DFT results

BSE on r2SCAN gives Sc2SeS2 [Fddd] (element: S) a depth of the S K edge's first peak under the conduction band by the Bethe-Salpeter equation of -1.3 eV and a linear dichroism of the S K edge of 0.04 Mb.

r2SCAN meta-GGA gives the (310) surface of Tl2PbZrS4 [C2/c] a surface energy of 0.26 J/m².

r2SCAN+rVV10 predicts that CaSc2S4 [Pnma] has a computed band gap of 1.59 eV.

r2SCAN+rVV10 predicts that Ni5SnAs2 (nickel tin arsenide) [#139] has a formation energy of -0.14 eV per atom.

r2SCAN meta-GGA predicts that MnP-type palladium monogermanide has a bulk modulus of 137 GPa.

the bands' velocities (r2SCAN, with PBEsol's spin-orbit correction) predicts that SrPt3As (strontium platinum arsenide) [#99] has a plasma energy in r2SCAN of 4.39 eV.

r2SCAN meta-GGA predicts that Sc3As2S [#71] has a resistivity at 300 K of a square wire 8 nm wide in r2SCAN, with any correction for spin-orbit coupling of 30.1 μΩ cm, a Drude lifetime of the electrons at 300 K of 16.2 fs, a phonon-limited resistivity at 77 K by Ziman's formula in r2SCAN, with any correction for spin-orbit coupling of 1.63 μΩ cm, a plasma energy in r2SCAN of 4.25 eV, a rise of the phonon-limited resistivity with temperature at 300 K in r2SCAN, with any correction for spin-orbit coupling of 0.389 % per K and a ratio of the highest to the lowest resistivity by direction in r2SCAN, with any correction for spin-orbit coupling of 1.05.

r2SCAN+rVV10 predicts that CdAlBiTe (cadmium aluminum bismuth telluride) [#160] has a formation energy of -0.05 eV per atom.

r2SCAN+rVV10 gives TlAlTe2 (thallium aluminum telluride) [#140] a shear modulus of 17 GPa and a Young's modulus of 43 GPa.

r2SCAN, intrinsic part, bands filled at 300 K predicts that the Sc-Mg-Hf compound Sc2Mg2Hf [#139] has a spin Hall conductivity in r2SCAN with the spin along its own flow of 93 ħ/e S/cm and a spin Hall conductivity in r2SCAN of -62 ħ/e S/cm.

r2SCAN+rVV10, without spin-orbit coupling, at 300 K predicts that Bi2TiO5 (bismuth titanium oxide) [#36] has a density-of-states mass of the electrons of 0.67 mₑ and a density-of-states mass of the holes of 2.23 mₑ.

HSE06 hybrid DFT predicts that Pb3Bi2Se6 (lead bismuth selenide) [#166] has a computed band gap of 0.77 eV.

r2SCAN meta-GGA predicts that antifluorite sodium telluride has a shear modulus of 12 GPa and a Young's modulus of 31 GPa.

AMSET without the carriers' screening of phonons (r2SCAN's bands fitted to HSE06's, with spin-orbit coupling) predicts that CuTaS3 (copper tantalum sulfide) [#62] has a mobility of holes at 900 K by AMSET of 5 cm²/(V s), a peak power factor with holes at 900 K by AMSET of 18.2 μW/(cm K²), a Seebeck coefficient with 10¹⁹ holes per cm³ at 900 K by AMSET of 559 μV/K, a peak figure of merit with holes at 900 K for an assumed lattice of 1.00, a mobility of holes at 900 K by AMSET along the second-best axis of 6 cm²/(V s) and a rate at which polar phonons scatter holes in the pure crystal at 900 K of 230.3 per ps.

r2SCAN meta-GGA predicts that barium ferrate (BaFeO4) [#88] has a largest atomic moment of 1.28 μB, a magnetisation of 0.00 T and a lead of parallel spins over the best other order of -7 meV per magnetic atom.

r2SCAN meta-GGA predicts that PbZr3O4F6 [#225] has a bulk modulus of 175 GPa.

HSE06, of the electrons alone, at long wavelengths predicts that Li2Ti4O9 (lithium titanium oxide) [#165] has a birefringence of 0.107 and a refractive index of 2.196.

r2SCAN meta-GGA gives silver sulfide (Ag2S) [#63] a volume of 20.4 Å³ per atom. Measurements on Ag2S (P21/c) find a volume of 18.95 Å³/atom (diffraction).

Boltzmann equation in r2SCAN+U predicts that mullite-type YMn2O5 (remark: without scattering by spins) has a ratio of the best direction's lattice thermal conductivity to the worst's at 300 K by the Boltzmann equation in r2SCAN+U of 1.71, a lattice thermal conductivity in its worst direction at 300 K by the Boltzmann equation in r2SCAN+U of 8.01 W/(m K) and a mean lattice thermal conductivity in r2SCAN+U at 300 K of 10.9 W/(m K).

r2SCAN+U predicts that LaMoO3 (lanthanum molybdenum oxide) [#62] (temperature: 300) has a share of the heat-carrying phonons' scattering that is by four-phonon collisions at 300 K by the Boltzmann equation in r2SCAN+U of 7.5 % and a free path beyond which half of the heat is carried at 300 K by the Boltzmann equation in r2SCAN+U of 50.1 nm.

HSE06 hybrid DFT predicts that Mg3(BO3)2 [Pnnm] has a magnetic moment of 0.00 μB per atom.

r2SCAN meta-GGA predicts that Ge2TeSe [#11] has a formation energy of -0.07 eV per atom.

DFT (PBEsol) predicts that rock-salt ZrN [Fm-3m] has a resistivity at 300 K of a square wire 8 nm wide of 17.1 μΩ cm.

r2SCAN meta-GGA gives the (1 1 0) facet of Rh-Pb compound RhPb2 [#140] a work function of 4.02 eV.

perturbation theory (r2SCAN) gives Al2Si2O7 [C2/c] an electronic permittivity, as AMSET was given it of 2.7.

r2SCAN meta-GGA gives the W-Rh compound WRh5 [#189] a shear modulus of 130 GPa and a Young's modulus of 340 GPa.

r2SCAN+rVV10 predicts that MgHgSe2 (magnesium mercury selenide) [#122] (temperature: 300) has a lattice thermal conductivity in its best direction at 300 K by the Boltzmann equation in r2SCAN of 0.72 W/(m K), a mean lattice thermal conductivity with one isotope of each element at 300 K by the Boltzmann equation in r2SCAN of 0.65 W/(m K), a share of the heat-carrying phonons' scattering that is by four-phonon collisions at 300 K by the Boltzmann equation in r2SCAN of 38.0 %, a free path beyond which half of the heat is carried at 300 K by the Boltzmann equation in r2SCAN of 8.6 nm, a lattice thermal conductivity along a at 300 K by the Boltzmann equation in r2SCAN of 0.60 W/(m K) and a lattice thermal conductivity along b at 300 K by the Boltzmann equation in r2SCAN of 0.60 W/(m K).

r2SCAN meta-GGA predicts that Ti3B4 (titanium boride) [#71] has a product of λ and the phonons' mean square energy in r2SCAN, with any correction for spin-orbit coupling of 632 meV² and a logarithmic mean energy of the phonons that couple in r2SCAN, with any correction for spin-orbit coupling of 45.2 meV.

r2SCANh gives Bi2O2(SO3) [P1] a static dielectric constant of 33.8.

HSE06 hybrid DFT predicts that SrMn2P2 (strontium manganese phosphide) [#139] has a computed least direct gap of 1.31 eV.

HSE06+D3 predicts that B1 lead telluride has a computed least direct gap of 1.02 eV, a density of 8.53 g/cm³ and an energy above competing phases of -241 meV/atom. Experimentally, PbTe (Fm-3m) has a smallest direct gap of 0.32 eV (rocksalt, 300 K, direct) and a density of 8.16 g/cm³ (300 K).

DFT (PBEsol) predicts that the Co-In compound CoIn [#129] (remark: the magnetic order is undecided) has a magnetic moment of 0.74 μB per atom.